DFT results

When Re3FeCo4 (I4/mmm) is calculated with LDA (VWN), the N(E) within ~0.4 eV of E_F is 1.111 states/eV per atom and the highest spin magnetic moment among all atomic sites is 1.627 μ_B.
We ran HSE on CdHg3MgSe5 (C2221) and found that its D_calc is 6.547 g cm⁻³, its average distance from each atom to its closest neighbor is 2.626 Å, its cell length a is 6.133 Å, its b is 30.57 Å and its c lattice constant is 6.134 Å.
When rhombohedral sodium indate (NaInO₂) (R3̄m, no. 166) (-2.4% axial strain along [11̄00] at fixed cross-section) is calculated with MS-B86bl, the calculated electronic band gap is 2.31 eV. In the lab, unstrained NaInO2 (rhombohedral delafossite, R-3m) shows a band gap of 3.9 eV (powder, diffuse reflectance spectroscopy).
We ran r²SCAN on orthorhombic ordered In₀.₈Al₀.₂P₀.₈Sb₀.₂ (Imm2, no. 44) (biaxial ε_∥ = +3%, (001) plane) and found that its cell length a is 4.328 Å, its b is 4.329 Å, its c lattice constant is 28.69 Å, its D_calc is 4.523 g cm⁻³, its average distance from each atom to its closest neighbor is 2.568 Å and its shortest Al–neighbor distance in the first coordination shell is 2.454 Å.
When tetragonal Ti₂Ag (I4/mmm, no. 139) (+0.75% axial strain in the [100] direction) is calculated with r²SCAN, the atomic volume is 17.1 Å3/atom.
We ran LDA on tetragonal Y₄Au₃Sb (I4/mmm, no. 139) and found that its formation energy per atom is -0.89 eV/atom.
We ran GGA-PBEsol on tetragonal Co₃Ir₂Si₅ (P4/mmm, no. 123) and found that its N(E) within ~0.2 eV of E_F is 0.707 states/eV per atom, its spin polarization P close to the Fermi level is -21.60 % and its highest spin magnetic moment among all atomic sites is 0.246 μ_B.
When trigonal CsKSF₆ (P312, no. 149) is calculated with DD-RSH-CAM, the calculated electronic band gap is 8.44 eV.
We ran rVV10 on monoclinic C₃H₉ClSi (P2₁/m, no. 11) (+3% (100) biaxial strain, out-of-plane dimension fixed) and found that its ΔE vs. the undeformed cell is 1.043 meV per atom and its average in-plane normal stress (+ tensile, − compressive) is 0.461 GPa.
When hexagonal tungsten diselenide (WSe₂) (P6̄m2, no. 187) (at 8 GPa) is calculated with r2SCAN+rVV10, the cell length a is 3.220 Å, the c lattice constant is 6.662 Å, the D_calc is 9.488 g cm⁻³, the average distance from each atom to its closest neighbor is 2.506 Å and the smallest separation between any tungsten atom and another atom is 2.506 Å. In the lab, WSe2 (hexagonal, P63/mmc) at ambient pressure shows a density of 9 g/cm³.
When trigonal ordered Al₀.₅Ga₀.₅N (P3̄m1, no. 164) is calculated with GGA-PBEsol, the strong-absorption edge at α = 10 × 10⁴ cm⁻¹ is 4.325 eV, the R at 589 nm is 20.73 %, the RI at 589 nm is 2.671, the extinction coefficient k at 589 nm is 0.000, the RI at 193 nm is 3.476 and the extinction coefficient k at 193 nm is 1.569.
We ran GGA-PBEsol on cubic barium zirconate (Pm3̄m, no. 221) (Pm-3m starting model) and found that its E − E(I4/mcm) is 1.27 meV per atom.
When AsSnPS6 (R3) is calculated with GGA-PBEsol, the atomic volume is 19.8 Å3/atom.
We ran N12 on Cu2BiAlSe4 (I-42m) (on the lattice of Cu2TlAlSe4) and found that its hole conductivity effective mass (directional harmonic mean) is 0.493 mₑ.
We ran HSE on orthorhombic YZnIn (Imm2, no. 44) and found that its N(E) within ~0.2 eV of E_F is 0.393 states/eV per atom.
We ran HSE12s on a sheet of GeSeTe (-1% biaxial strain in its plane) and found that its E_vac − E_F is 5.30 eV.
When Ba4Ta2O9 (P63/m) (-1.2% uniaxial strain along [1-100]) is calculated with r²SCAN, the atomic volume is 17.7 Å3/atom. Measurements on unstrained Ba4Ta2O9 (P63/m) find a volume of 17.83 Å³/atom (diffraction).
We ran GGA-PBEsol on monoclinic ordered In₁.₅Ga₀.₅NSb (Pm, no. 6) and found that its D_calc is 6.808 g cm⁻³, its average distance from each atom to its closest neighbor is 2.241 Å, its cell length a is 5.709 Å, its b is 3.255 Å, its c lattice constant is 9.202 Å and its conventional unit-cell parameter β is 102.0 °.
We ran GGA-PBEsol on trigonal RbMgBiCl₆ (P312, no. 149) (at 1.5 GPa) and found that its median photon energy of the optical transitions is 8.049 eV.
When B3AlNP3 (Amm2) is calculated with GGA-PBEsol (remark: doubtful: the gap is so narrow that the bands may be inverted), the hole conductivity effective mass (directional harmonic mean) is 0.324 mₑ.
We ran HSE on tetragonal UCoP₂ (I4/mmm, no. 139) (remark: doubtful: it includes the strain energy of another functional's geometry) and found that its formation energy per atom is -0.93 eV/atom.
When 3R-tantalum disulfide (R3m, no. 160) (biaxial ε_∥ = -1%, (0001) plane) is calculated with r2SCAN+D3(BJ), the atomic volume is 19.1 Å3/atom. As measured, unstrained TaS2 (Fmm2) has a volume of 35.06 Å³/atom (diffraction).
When trigonal CdZn₂SeTe₂ (P3m1, no. 156) is calculated with GGA-PBEsol, the G_H is 19.99 GPa, the polycrystalline Young's modulus (Hill) is 52.84 GPa, the single-crystal elastic constant C11 is 78.39 GPa, the single-crystal elastic constant C12 is 34.15 GPa, the single-crystal elastic constant C13 is 32.33 GPa and the single-crystal elastic constant C33 is 90.24 GPa.
When NaAlSnPbO6 (R3) is calculated with SCAN, the calculated lowest direct bandgap is 1.544 eV.
We ran MACE-MPA-0 (machine-learned potential) on Ba2Pt4GeSb3 (P-4m2) and found that its atomic volume is 23.9 Å3/atom.
When monoclinic ordered Sn₀.₄Ge₀.₆S₀.₂Te₀.₈ (C2/m, no. 12) is calculated with HSE, the calculated lowest direct bandgap is 0.422 eV.
We ran PET-OMat-S+D3(BJ) (machine-learned potential) on tetragonal CsAgC₂ (P4₂/mmc, no. 131) and found that its G_H is 9.60 GPa, its polycrystalline Young's modulus (Hill) is 25.08 GPa, its single-crystal elastic constant C11 is 132.1 GPa, its single-crystal elastic constant C12 is 3.76 GPa, its single-crystal elastic constant C13 is 3.89 GPa and its single-crystal elastic constant C33 is 10.59 GPa.
We ran GGA-PBEsol on LaLiCu2Ni2 (P-3m1) (+1% biaxial strain in the (10-10) plane) and found that its N(E) within ~0.2 eV of E_F is 0.515 states/eV per atom, its ΔE vs. the undeformed cell is 0.857 meV per atom and its average in-plane normal stress (+ tensile, − compressive) is 1.009 GPa.
We ran SCAN+rVV10 on Mo3S4Te2 (P3m1) and found that its formation energy per atom is -0.69 eV/atom.
When rhombohedral Ti₃Cr₂C₂N₃ (R3m, no. 160) is calculated with r²SCAN (remark: doubtful: it includes the strain energy of another functional's geometry), the formation energy per atom is -1.11 eV/atom.
We ran HSE on monoclinic ordered Ba₀.₅Sr₀.₅SnSe₂ (P2/m, no. 10) (remark: doubtful) and found that its hole conductivity effective mass (directional harmonic mean) is 0.335 mₑ.
We ran GGA-PBEsol on scheelite-type NaO₄I (biaxial ε_∥ = +1%, (001) plane) (remark: without LO-TO splitting) and found that its highest phonon wavenumber at q = 0 (without LO–TO splitting) is 810 cm-1. In experiments on unstrained NaO4I (I41/a), the highest zone-centre phonon is 847.3 cm⁻¹ (powder, 293 K, Raman).